Calculated properties

[DFT-PBEsol] Zr2TaVN2 in #99: volume = 13 Å3/atom
[DFT-r2SCAN] Zr8NiPtAlGa in #89, 1/1 SL: volume = 20 Å3/atom
[N12-SX] bcc titanium: volume = 17 Å3/atom; vs measured: volume 17.68 Å³/atom (298 K, diffraction)
[DFT-PBEsol] MoMnFeGa in F-43m: volume = 12 Å3/atom
[DFT-r2SCAN] LaTaO4 (lanthanum tantalate) in #13: volume = 14 Å3/atom; vs measured: LaTaO4 (Cmc21): volume 13.63 Å³/atom (diffraction)
[MACE-MPA-0 (machine-learned potential)] YbPtPb2 in #123: volume = 25 Å3/atom
[DFT-PBEsol] Mo4IrRhCo2 in #129, 2/2 SL: volume = 13 Å3/atom
[DFT-PBEsol] LuLa3O in Pm-3m: volume = 26 Å3/atom
[DFT-r2SCAN] ordered ScMnSi0.75Ge0.25 in #6: volume = 17 Å3/atom
[HISS] Ba2Au2GaSn in #26, 1/1 SL: volume = 28 Å3/atom
[DFT-r2SCAN] ZnCdGa2O5 in #160, 2/2 SL: volume = 12 Å3/atom
[DFT (LDA)] Sr2MgH6 in P-3m1: volume = 11 Å3/atom
[DFT-PBEsol] ScInNb2O8 in #4, 2/2 SL: volume = 12 Å3/atom
[MACE-MPA-0 (machine-learned potential)] GaBiAl2O6 in #146, 2/2 SL: volume = 10 Å3/atom
[DFT-HSE06] Pt2Al in #139: volume = 15 Å3/atom
[MACE-MPA-0 (machine-learned potential)] tetragonal dimolybdenum boride: volume = 12 Å3/atom; vs measured: volume 12.15 Å³/atom (diffraction)